4H-ZnS (P63mc), started as P63mc by HSE → calculated lowest direct band-gap energy E_dir 3.270 eV [experimental value: band gap = 3.85 eV (4H)]
fluorite-type PtIn2 by GGA-PBEsol → mean distance to the closest neighbouring atom 2.755 Å, unit cell dimension a 6.362 Å, mean bond length between the In site and its 4 nearest neighbours 2.755 Å [experimental value: a = 6.35 Å (C1 (fluorite or antifluorite type))]
orthorhombic Cd4SSe2Te (Pmm2) by PET-OMat-S (machine-learned potential) (remark: doubtful: it includes the strain energy of another functional's geometry) → ΔHf -0.41 eV atom⁻¹
tetragonal LiAgH2 (I4_1/amd) by PET-MAD-S 1.6 (machine-learned potential) (remark: doubtful: it relaxed to a cell whose proportions differ from the given one's by over 8%) → ΔHf -0.06 eV atom⁻¹
trigonal InGa2Al3N6 (P3m1), strained +3.38% in shear between [1-100] and [0001] by GGA-PBEsol → hole effective mass (harmonic mean over directions) 0.669 m0, strain energy 3.378 meV/atom, τ 2.762 GPa
AlInO3 (P63/mmc) by DFT-LDA → volume per atom 10.6 Å3/atom
Ge3SnO8 (P2/m) by r²SCAN → D_calc 6.417 g/cm³, mean distance to the closest neighbouring atom 1.905 Å, unit cell dimension a 4.488 Å, b-axis length 2.966 Å, unit-cell parameter c 9.033 Å, angle between the a and c axes of the conventional cell 90.35 deg
orthorhombic TiTaSe4 (Cmmm) by MACE-MPA-0 (machine-learned potential) → ΔHf -0.80 eV atom⁻¹
hexagonal B2NP (P-6m2), 1.5 GPa by DFT-LDA → volume per atom 12.2 Å3/atom
tetragonal ScAl2F9 (P4/mmm) by GGA-PBEsol → average electron effective mass 1.26 m0
monoclinic AsGa2Al3N6 (Cm), constrained to the InGa2Al3N6 lattice by GGA-PBEsol (remark: doubtful: a control may not isolate what it is meant to, or may not be quite as described) → mean distance to the closest neighbouring atom 1.897 Å, mean bond length between the As site and its 4 nearest neighbours 2.085 Å
monoclinic ScGaO3 (C2/m) by HSEsol → calculated lowest direct band-gap energy E_dir 4.983 eV
trigonal NaGe2 (P-3m1), constrained to the SrGe2 lattice by PBE+D3(BJ) → density of states within about 0.2 eV of the Fermi energy 0.475 states/eV per atom, avg. Fermi velocity vF 4.978 10⁵ m/s
CrN (I4/mmm), -1% biaxial strain in the (001) plane by GGA-PBEsol → volume per atom 8.3 Å3/atom [experimental value: unstrained CrN (Fm-3m): volume = 8.92 Å³/atom (diffraction)]
tetragonal Si2GeSn (P-4m2), under biaxial strain of +2% in the (001) plane, other dimensions fixed by DFT-LDA → strain energy 9.391 meV/atom, mean in-plane stress σ∥ (positive = tensile) 3.078 GPa
orthorhombic HfTiGe2 (Pmma), uniaxial [001] strain of -2.4% by GGA-PBEsol (remark: doubtful) → strain energy 3.117 meV/atom
BiInBr6, freestanding sheet, biaxially strained in plane by +2.4% by GGA-PBE → calculated electronic band gap 2.99 eV
PbO, freestanding sheet by HSE06@PBE → conduction band minimum below the vacuum level 1.81 eV
Hf7ZrC8 (C2/m) by GGA-PBE → minimum first-shell distance around Zr 2.332 Å, longest Zr bond length in the first coordination shell 2.341 Å
AlGaO3 (R-3) by PBE0@PBE → calculated electronic band gap 6.23 eV [experimental value: AlGaO3 (alloy, R-3c): band gap = 6.45 eV (film, XPS energy-loss onset)]
cubic Nb6InSn (Pm-3) by MACE-MPA-0 (machine-learned potential) → volume per atom 19.0 Å3/atom
Fe3Zn (Pm-3m) by PET-OMat-S (machine-learned potential) (remark: without LO-TO splitting) → top zone-centre optical mode 277 cm^-1
tetragonal TiVMnNi (P4mm) by PET-OMat-S (machine-learned potential) → G_Hill 56.67 GPa, Young's modulus (Voigt–Reuss–Hill average) 153.8 GPa, C11 272.4 GPa, C12 128.8 GPa, C13 147.1 GPa, C33 226.4 GPa
cubic ZrSi5N8 (F-43m) by GFN1-xTB (tight binding) (remark: doubtful) → average electron effective mass 4.51 m0